Formula	Space group	System	expt.	Functional	Remark	Result
a-Zr2Al2O7	-	reaction Al-O + NH3 → Al-NH2 + H-O of one molecule with one Al-O bond, at one typical 1.96 Å bond of the attacked AlO5 unit, leaving O shared by 1 Al and 2 Zr, its other bonds at 102° and 139° to this one	-	r²SCAN+rVV10	this method missed its lab check on reaction energies; a learned potential made the glass; other bonds change too; the search is unsure in glasses with a metal; the attacked bond doesn't fully break	Gibbs free energy of reaction at 25 °C with each gas at 1 bar 2.20 eV; Gibbs free energy of reaction at 400 °C with each gas at 1 bar 2.87 eV; Gibbs free energy of reaction at 900 °C with each gas at 1 bar 3.73 eV
amorphous Al2O3 with 7.2 OH per nm²	-	reaction [C5H5N]* + Mo(CO)6 → [C5H5N]Mo(CO)5* + CO at a full inhibitor layer of pyridine (bound by pyridine → pyridine*; 0.9 per nm²), 1.11 nm² cell, gas at 10 Pa	-	transition-state theory on optB88-vdW//r²SCAN+rVV10	not checked against measurements; from a constrained structure, not a true saddle; one patch of a glass that a learned potential made; the slab has a lower form; with estimated vibrations	log10(k/s⁻¹) from the adsorbed state at 250 °C -10.4
bare InP(110)	-	surface P atom (bonded to In, and to 3 O of the adsorbate; 1.9 Å below the adsorbate-free surface's top heavy atom) beside reacted O3 (split into 3 × O (on In and P)), coverage 0.68 per nm²	-	HSE06 ΔSCF on r²SCAN+rVV10 geometries	its lab check passed, but had no case like this; other products may be lower	phosphorus 2p3/2 ionisation energy referred to the adsorbate-free surface's vacuum level after calibration against a single measured line 136.82 eV; P 2p3/2 binding energy shift relative to the substrate peak 3.48 eV
gas-phase reaction Ga(NiPr2)3 → Ga(NiPr2)2 + NiPr2	-	-	-	PBE0-D3(BJ)	not checked against measurements	bond dissociation energy at 298 K (as an enthalpy) 271.8 kJ/mol; ΔrS(298 K, 1 bar) 236 J/(mol K)
Si3H8 adsorbed on Mo/Si-terminated tetragonal MoSi2(110)	-	-	-	detailed balance with unit sticking on rev-vdW-DF2	this method missed its lab check on binding energies; an adsorbate has partly split	desorption rate constant at 200 °C, log10(k/s⁻¹) -15.5; desorption rate constant at 300 °C, log10(k/s⁻¹) -9.4; desorption rate constant at 400 °C, log10(k/s⁻¹) -5.2
clean Si(001)-2×1, strained by −3.0% in its plane	-	reaction Sn (second layer) + Si (top layer) → Sn (top layer) + Si (second layer) (direct exchange between the top two layers; the two bonded atoms swap places directly, with no adatom or vacancy to help), 2.22 nm² cell	-	r²SCAN+rVV10	-	change in activation barrier due to zero-point energy -0.02 eV; zero-point correction to ΔE_rxn 0.01 eV
near-interfacial V_O in an amorphous Al2O3/InGa3Zn2O8 bilayer, both layers amorphous	-	distance to interface 1 = 1.2 Å, in a-Al2O3, nearest neighbors 2 × Al, 1 × Ga	-	HISS	one site in one model; a nearby site is lower; a lower state of another sort isn't counted; includes a wider rearrangement of the stack; not converged with the cell's size; a lower structure may be missing; the same calculation in HSE06 missed its lab check	disproportionation energy U_eff for 2 D^q → D^(q+1) + D^(q−1), q = +1 -0.93 eV
phosphorus at a Σ5 (001) twist grain boundary in face-centered cubic copper	-	substitutional at Cu site, 3.13 solute atoms/nm²	-	LAK + Landauer transport	the same calculation in r2SCAN missed its lab check on pure metals' clean boundaries; the solute changed the boundary's structure; may not be converged	solute-induced increase in specific grain boundary resistance 0.415 fΩ m²; Sharvin-corrected specific resistance 0.571 fΩ m²; average probability of electron reflection 38.6 %; area-normalised Landauer conductance, G/A 0.6768 ×10¹⁵ S/m²
amorphous Ga-Zn oxide (Ga:Zn = 5:1)	-	Ga atom (neighbours O at 1.79, 1.84, 1.89 and 1.92 Å; nearest metal Ga at 3.01 Å; 4.45 Å from the defect) at an O vacancy holding one H (charge 0; as H on metal; the missing O was bonded to 3 Ga; nearest metals Ga at 1.7 Å, Ga at 1.8 Å, Ga at 2.4 Å, Ga at 3.4 Å and Ga at 3.7 Å)	-	r2SCAN	a learned potential made the glass; this form is never the stable one in HSE06	s-channel spin population in the atom's projector augmented-wave sphere 0.001 electrons; p-orbital spin population in the atom's PAW sphere 0.002 electrons; d spin density integrated over the atom's PAW sphere 0.001 electrons
an isolated pair of neutral Fe and Y atoms	-	lowest electronic state found	-	scalar-relativistic r²SCAN	-	relative energy E_rel of the second-lowest vs. the lowest electronic configuration found at 0.3 Å 0.46 eV; relative energy E_rel of the second-lowest vs. the lowest electronic configuration found at 0.35 Å 0.44 eV; relative energy E_rel of the second-lowest vs. the lowest electronic configuration found at 0.45 Å 0.97 eV; relative energy E_rel of the second-lowest vs. the lowest electronic configuration found at 0.5 Å 0.31 eV; relative energy E_rel of the second-lowest vs. the lowest electronic configuration found at 0.6 Å 0.13 eV; relative energy E_rel of the second-lowest vs. the lowest electronic configuration found at 1.6 Å 0.43 eV
the gas-phase reaction Co(CO)3(NO) → Co(CO)3 + NO	-	-	-	a collision-limit estimate on PBE0-D3(BJ)	not checked against measurements; the functionals disagree widely	upper limit of log10 k∞ (k∞ in s⁻¹) at 200 °C -1.0; upper limit of log10 k∞ (k∞ in s⁻¹) at 300 °C 2.5; upper limit of log10 k∞ (k∞ in s⁻¹) at 400 °C 4.9
gas-phase dissociative ionization e⁻ + AsH2(OEt) → AsH(OEt)⁺ + H + 2 e⁻	-	-	-	PBE0-D3(BJ)//ωB97X-D3(BJ)	not checked against measurements	reaction threshold energy from thermochemistry at 0 K 10.71 eV
homogeneous gas reaction of RuO4 with CO yielding RuO3 and CO2 by transfer of an oxygen atom	-	-	-	r²SCAN-D4//ωB97X-D3(BJ)	the same calculation in ωB97M-V missed its lab check on activation energies; spin-contaminated; a far lower saddle may exist	ΔH‡(298 K) relative to separated reactants on the singlet surface 72.9 kJ/mol
non-polar orthorhombic (Pbcn) HfO2 with Al on 12.5% of the cation sites and compensating vacancies on 3.12% of the O sites, with the dopants clustered on neighbouring sites	-	fully relaxed Hf28Al4O62 supercell	-	r2SCAN	not checked against measurements	short lattice constant of the pseudocubic cell 4.871 angstrom; length of the middle pseudocubic axis 5.161 angstrom; long-axis lattice parameter of the pseudocubic cell 5.661 angstrom
β-Si3N4	No. 176	C_{N} defect, charge 0, spin 1/2, on the N site with 3 Si at a mean 1.73 Å, about C3h symmetry, nucleus: Si with 4 N at 1.73 to 1.74 Å, 3.38 Å from the atom with the most spin, mean of 6 alike	-	HSE06	-	atomic spin population (Voronoi partitioning) 0.000 electrons
gaseous AlHI	-	name: hydridoiodoaluminium	-	binary-encounter-Bethe (BEB) theory on Hartree-Fock orbitals with an ωB97M-V threshold	not checked against measurements	total electron-impact ionization cross section at 8 eV 0.0287 Å²; total electron-impact ionization cross section at 10 eV 0.444 Å²; total electron-impact ionization cross section at 12 eV 1.46 Å²; total electron-impact ionization cross section at 15 eV 3.36 Å²; total electron-impact ionization cross section at 20 eV 5.89 Å²; total electron-impact ionization cross section at 30 eV 8.41 Å²
Hf0.5Zr0.5O2 (Pca2₁)	-	Hf16Zr16O64 SQS (one configuration), (111) film strained biaxially by +3%, collective polarization reversal, o-t-o path	-	r²SCAN+rVV10	this method missed its lab check; the tetragonal structure is no minimum here, so the path may pass by others; real films switch at far lower fields	E_c (intrinsic, max. path slope, forward) 7.3 MV/cm; E_c,int from the path's maximum slope, backward direction 7.0 MV/cm
Na and Al co-doped wurtzite ZnO (4.17% and 4.17% of cation sites, respectively)	-	cell and ions relaxed to zero stress, single Zn44Na2Al2O48 SQS cell	-	LDA	not checked against measurements	a-axis length 3.192 angstrom; c-axis length 5.154 angstrom
LaRh6Ge4	No. 187	-	a = 7.158, c = 3.873 Å (X-ray diffraction)	r2SCAN	-	unit cell dimension a 7.176 angstrom; unit cell dimension c 3.883 angstrom
clean cobalt (0001) surface	-	MoO2Cl2 adsorbed, 0.84 nm² slab cell, gas phase at 10 Pa	-	transition-state theory on rev-vdW-DF2//r²SCAN+rVV10	this method missed its lab check on desorption	log10(equilibrium coverage) of the molecularly adsorbed species at 250 °C, as a fraction of sites and with reactions neglected 0.0
P42/nmc tetragonal HfO2 containing 12.5% lanthanum and 6.25% tungsten on the metal sites	-	cell and ions relaxed to zero stress, single Hf26La4W2O64 SQS cell	-	r²SCAN+rVV10	the tetragonal cell is distorted, and is tetragonal only on average	Q_Bader(La), mean 2.16 e; Q_Bader(Hf), mean 2.73 e; Q_Bader(W), mean 3.13 e; Q_Bader(O), mean -1.34 e
bare Mo(110)	-	reaction Mo(MeCp)(CO)2(NO) → O* + C8H7MoNO2* (Mo(MeCp)(CO)2(NO) = dicarbonyl(methylcyclopentadienyl)(nitrosyl)molybdenum) at a full inhibitor layer of butanethiol (bound by BuSH → C4H9S* + ½ H2; 5.9 per nm²), less one molecule per cell,, 1.54 nm² cell	-	r²SCAN+rVV10	the inhibitors move aside, over an unknown barrier	q_Bader of the reacting N atom at the transition state -0.99 e; q_Bader of the reacting O atom at the transition state -0.74 e
C adatom layer on the NiSi (010) facet with mixed nickel/silicon termination (axis convention b < a < c)	-	lateral cell area: 1.16 nm²	-	r²SCAN+rVV10//rev-vdW-DF2	not checked against measurements; the surface itself rearranges	average formation energy per adsorbate at a coverage of 8.7 nm⁻², relative to gas-phase CH4 and H2 2.42 eV; average formation energy per adsorbate at a coverage of 10.4 nm⁻², relative to gas-phase CH4 and H2 2.52 eV; average formation energy per adsorbate at a coverage of 11.3 nm⁻², relative to gas-phase CH4 and H2 2.59 eV
gaseous GeHFCl2	-	name: dichlorofluorogermane	-	ωB97X-D3(BJ)	-	Ge Hirshfeld charge 0.48 e; H Hirshfeld charge -0.01 e; F Hirshfeld charge -0.23 e; charge on each chlorine atom by Hirshfeld partitioning -0.12 e